Calculated properties

Crystal & Space group & Method & Result & lab value \\
\hline
monoclinic F4 O2 Zn2 & C2/m & r2SCAN+rVV10 & average volume per atom 13 Å³ per atom & - \\
Ca8In2Ge & C2/m & DFT-r2SCAN & 44 component of the elastic stiffness tensor in Voigt notation 27.1 GPa; 55 component of the elastic stiffness tensor in Voigt notation 13.2 GPa; 66 component of the elastic stiffness tensor in Voigt notation 24.7 GPa; 15 component of the elastic stiffness tensor in Voigt notation -8.9 GPa; 25 component of the elastic stiffness tensor in Voigt notation 2.3 GPa; 35 component of the elastic stiffness tensor in Voigt notation 0.2 GPa & - \\
hexagonal O8 Rb1 S2 U1 & P6$_3$/mmc & r2SCAN+U & average volume per atom 14 Å³ per atom & volume 14.59 Å³/atom (296 K, diffraction) \\
hexagonal Ge3 Hf1 P1 Rh6 & P-6m2 & DFT-r2SCAN & imaginary part of the dielectric constant due to interband transitions at 0.5 eV 28; imaginary part of the dielectric constant due to interband transitions at 0.75 eV 24; imaginary part of the dielectric constant due to interband transitions at 1 eV 20; imaginary part of the dielectric constant due to interband transitions at 1.25 eV 21; imaginary part of the dielectric constant due to interband transitions at 1.5 eV 28; imaginary part of the dielectric constant due to interband transitions at 2 eV 23 & - \\
tetragonal F1 Ge6 Sr10 & I-42m & DFT-r2SCAN & density of states at the Fermi energy 0.49 per eV per atom & - \\
rhombohedral Ba3 La1 O12 Ta3 & R3m & DFT-r2SCAN & V$_{zz}$ at the La nucleus -4.16 ×10²¹ V/m²; EFG asymmetry (La) 0.00; absolute value of the nuclear quadrupole coupling constant of lanthanum 20.7 MHz; highest-frequency La NQR line 4.44 MHz & - \\
tetragonal Bi1 Hf1 Nb1 O6 & P4$_2$nm & r2SCAN shifted to the HSE06 gap & n$_∞$ 2.31; electronic contribution to the dielectric constant 5.33; real part of the complex refractive index at 589 nm 2.41; static electronic birefringence 0.117; birefringence at 589 nm 0.122; Abbe value 18 & - \\
CrMoF5 & P21/c & r2SCAN+U & 3d orbital population per Cr atom (occupied states) 4.3; mean energy of the filled chromium 3d states measured from the valence band edge -1.33 eV; 4d orbital population per Mo atom (occupied states) 3.8; mean energy of the filled molybdenum 4d states measured from the valence band edge -3.92 eV; 2p orbital population per F atom (occupied states) 5.6; mean energy of the filled fluorine 2p states measured from the valence band edge -5.95 eV & - \\
rhombohedral Al9 Pd3 Y1 & R32 & DFT-r2SCAN & distance between the nearest palladium and aluminum atoms 2.41 angstrom; distance between the nearest yttrium and aluminum atoms 3.09 angstrom & - \\
monoclinic Np1 Sb2 Se6 Tl3 & C2/m & r2SCAN+rVV10 & average electron effective mass 0.23 m0 & - \\
monoclinic C$_{10}$H$_{18}$P$_2$Pb & C2/c & r2SCAN+rVV10 & electron effective mass along b 0.34 m0; electron effective mass along c 0.70 m0; effective electron mass along a* 7.3 m0 & - \\
tetragonal Na2 Sr1 Te4 U1 & I-4m2 & r2SCAN+rVV10 shifted to the HSE06 gap & n$_∞$ 2.60; electronic contribution to the dielectric constant 6.78; real part of the complex refractive index at 589 nm 2.87; static electronic birefringence 0.061; birefringence at 589 nm 0.554; absorption threshold for vertical transitions at α = 1 μm⁻¹ 1.50 eV & - \\
hexagonal Cu1 Sb2 Zr6 & P-62m & DFT-r2SCAN & Zr 4d projected DOS at the Fermi level (states/eV per Zr atom) 0.98; Cu 3d projected DOS at the Fermi level (states/eV per Cu atom) 0.26; Sb 5s projected DOS at the Fermi level (states/eV per Sb atom) 0.009; Sb 5p projected DOS at the Fermi level (states/eV per Sb atom) 0.086 & - \\
cubic F6 Pd1 Zr1 & Fm-3m & DFT-r2SCAN & V$_{zz}$ at the Pd nucleus 0.00 ×10²¹ V/m²; V$_{zz}$ at the Zr nucleus -0.058 ×10²¹ V/m²; EFG asymmetry (Zr) 0.00; absolute value of the nuclear quadrupole coupling constant of zirconium 0.246 MHz; highest-frequency Zr NQR line 0.074 MHz; V$_{zz}$ at the F nucleus 9.05 ×10²¹ V/m² & - \\
monoclinic Cu1 Pd8 Pt2 & C2/m & DFT-r2SCAN & 4d orbital population per Pd atom (occupied states) 9.3; centre of gravity of the occupied Pd 4d states with respect to the Fermi energy -2.64 eV; 5d orbital population per Pt atom (occupied states) 8.9; centre of gravity of the occupied Pt 5d states with respect to the Fermi energy -3.07 eV; 3d orbital population per Cu atom (occupied states) 9.8; centre of gravity of the occupied Cu 3d states with respect to the Fermi energy -1.89 eV & - \\
trigonal Ba2 F6 Mg1 & P-3m1 & DFT-r2SCAN & formation enthalpy -4.1 eV/atom & - \\
tetragonal Al1 Cu1 Zr2 & P4/mmm & DFT-r2SCAN & 4d orbital population per Zr atom (occupied states) 3.2; centre of gravity of the occupied Zr 4d states with respect to the Fermi energy -1.88 eV; 3d orbital population per Cu atom (occupied states) 9.6; centre of gravity of the occupied Cu 3d states with respect to the Fermi energy -3.39 eV; 3p orbital population per Al atom (occupied states) 2.3; centre of gravity of the occupied Al 3p states with respect to the Fermi energy -2.69 eV & - \\
Ba2Ag3Sn6 & P-62m & DFT-r2SCAN & bare intraband plasma frequency ħω_p 2.98 eV; minimum unscreened plasma energy over polarizations 2.64 eV; position of the lowest plasmon resonance 11.35 eV; Q$_{LSP}$ (−ε′/ε″) at 633 nm 0.23; solar energy absorption of an opaque layer 39 %; visible light transmittance of a 10 nm film 21 % & - \\
orthorhombic Al1 In1 S2 Se1 & Cmc2$_1$ & r2SCAN+rVV10 & 44 component of the elastic stiffness tensor in Voigt notation 10.9 GPa; 55 component of the elastic stiffness tensor in Voigt notation 28.1 GPa; 66 component of the elastic stiffness tensor in Voigt notation 12.7 GPa & - \\
monoclinic Al1 Au4 Mn1 & C2/m & DFT-r2SCAN & 44 component of the elastic stiffness tensor in Voigt notation 67.5 GPa; 55 component of the elastic stiffness tensor in Voigt notation 39.5 GPa; 66 component of the elastic stiffness tensor in Voigt notation 52.6 GPa; 15 component of the elastic stiffness tensor in Voigt notation -11.5 GPa; 25 component of the elastic stiffness tensor in Voigt notation 0.6 GPa; 35 component of the elastic stiffness tensor in Voigt notation 25.7 GPa & - \\
orthorhombic Ga3 Hf3 Ru1 & Cmcm & DFT-r2SCAN & N(E$_F$) with SOC 0.49 per eV per atom & - \\
monoclinic Br4 K1 O1 Os1 & C2/m & r2SCAN+rVV10 & m*$_{DOS}$,h 2.3 m0; effective DOS N$_v$ (T = 300 K) 8.8e+19 cm⁻³; ΔE to next VB (same spin) 0.08 eV & - \\
orthorhombic N2 P1 Zr4 & Cmcm & DFT-r2SCAN & imaginary part of the dielectric constant due to interband transitions at 0.5 eV 56; imaginary part of the dielectric constant due to interband transitions at 0.75 eV 44; imaginary part of the dielectric constant due to interband transitions at 1 eV 45; imaginary part of the dielectric constant due to interband transitions at 1.25 eV 29; imaginary part of the dielectric constant due to interband transitions at 1.5 eV 29; imaginary part of the dielectric constant due to interband transitions at 2 eV 21 & - \\
tetragonal Ca2 Pt4 Si3 Sn1 & P-4m2 & DFT-r2SCAN & resistivity × MFP, worst axis 76.6 ×10⁻¹⁶ Ω m² & - \\